{"formula": "RuFeTe4", "sg": "P2/m", "case": "substitutional S impurity at the Te site (3-fold site), 1-in-16 replacement", "xc": "r2SCAN meta-GGA", "calculated largest gap near EF [eV]": 0.369, "calculated energy of the lowest unoccupied state relative to the highest occupied state [eV]": 0.369}
{"formula": "2H-GaS", "measured": "band gap 2.59 eV (beta polytype, hexagonal, 77 K)", "xc": "HSE06+D3(BJ)", "calculated largest gap near EF [eV]": 2.413, "calculated energy of the lowest unoccupied state relative to the highest occupied state [eV]": 2.413}
{"formula": "MnCl2Br2", "sg": "P-1", "xc": "HSE06 hybrid DFT", "calculated largest gap near EF [eV]": 0.911, "calculated energy of the lowest unoccupied state relative to the highest occupied state [eV]": 0.911, "max. atomic spin moment ms [Bohr magnetons]": 3.474}
{"formula": "Ga2Al4N3P3", "sg": "P3m1", "xc": "N12-SX", "calculated largest gap near EF [eV]": 0.320, "calculated energy of the lowest unoccupied state relative to the highest occupied state [eV]": 0.320}
{"formula": "Cd2Zn2S3Te", "sg": "Pm", "case": "substitutional Ga impurity at the Zn site (next to 3 S and 1 Te), 1-in-8 replacement", "xc": "DFT-LDA", "remark": "doubtful", "calculated largest gap near EF [eV]": 0.332}
{"formula": "moissanite-6H (SiC)", "case": "substitutional Au impurity at the Si site (site 3 of 3), 1-in-24 replacement", "measured": "undoped SiC (6H, P63mc): band gap 3.0 eV (300 K)", "xc": "HSE06 hybrid DFT", "calculated largest gap near EF [eV]": 0.961, "calculated energy of the lowest unoccupied state relative to the highest occupied state [eV]": 0.000}
{"formula": "ReOCl4", "sg": "I4", "case": "substitutional N impurity at the O site, 1-in-5 replacement", "xc": "evGW0@r²SCAN", "remark": "doubtful", "calculated largest gap near EF [eV]": 1.616, "calculated energy of the lowest unoccupied state relative to the highest occupied state [eV]": 1.616}
{"formula": "Mg3Cd3Zn2Se8", "sg": "P-4", "case": "substitutional In impurity at the Cd site (site 2 of 2), 1-in-6 replacement", "xc": "MS1", "calculated largest gap near EF [eV]": 1.686, "calculated energy of the lowest unoccupied state relative to the highest occupied state [eV]": 0.000}
{"formula": "In5GaP5As", "sg": "Pmm2", "case": "neutral missing P atom (site 3 of 5), 24-atom host supercell", "xc": "HSE06 hybrid DFT", "calculated largest gap near EF [eV]": 0.477, "calculated energy of the lowest unoccupied state relative to the highest occupied state [eV]": 0.000}
{"formula": "MgBi2O6", "sg": "P42/mnm", "case": "Sc substituting for Bi, 1 in 8", "measured": "MgBi2O6 (P42/mnm): optical gap 1.8 eV (at an unstated temperature, on a degenerate n-type polycrystal)", "xc": "HSE06 hybrid DFT", "remark": "doubtful: the run may have ended in a false, metastable or unconverged electronic or spin state", "calculated largest gap near EF [eV]": 0.289, "calculated energy of the lowest unoccupied state relative to the highest occupied state [eV]": 0.000}
{"formula": "zinc-blende InSb", "measured": "band gap 0.17 eV (ZnS type, 298 K)", "xc": "HISS", "calculated largest gap near EF [eV]": 0.718, "calculated energy of the lowest unoccupied state relative to the highest occupied state [eV]": 0.718}
{"formula": "B-Nb2O5", "sg": "C2/c", "case": "Y substituting for Nb, 25% Y", "measured": "Nb2O5 (phase not stated): band gap 3.4 eV (n-type)", "xc": "HSE06 hybrid DFT", "remark": "doubtful", "calculated largest gap near EF [eV]": 2.162}
{"formula": "TaNbV2O10", "sg": "P1", "case": "neutral missing O atom (site 8 of 10), 28-atom host supercell", "xc": "HSE06 hybrid DFT", "calculated largest gap near EF [eV]": 2.292, "calculated energy of the lowest unoccupied state relative to the highest occupied state [eV]": 2.292, "net spin magnetization integrated over the cell [Bohr magnetons]": 2, "max. atomic spin moment ms [Bohr magnetons]": 0.798}
{"formula": "CsRbK2Cl4", "sg": "P2/m", "xc": "MS-B86bl", "calculated largest gap near EF [eV]": 5.917, "calculated energy of the lowest unoccupied state relative to the highest occupied state [eV]": 5.917}
{"formula": "half-Heusler TiRhSb", "sg": "F-43m", "case": "Zr substituting for Ti, 1 in 8", "xc": "DFT (PBEsol)", "calculated largest gap near EF [eV]": 0.757, "calculated energy of the lowest unoccupied state relative to the highest occupied state [eV]": 0.757}
{"formula": "MgCd3Sn2O8", "sg": "Imm2", "xc": "HISS", "calculated largest gap near EF [eV]": 3.250, "calculated energy of the lowest unoccupied state relative to the highest occupied state [eV]": 3.250}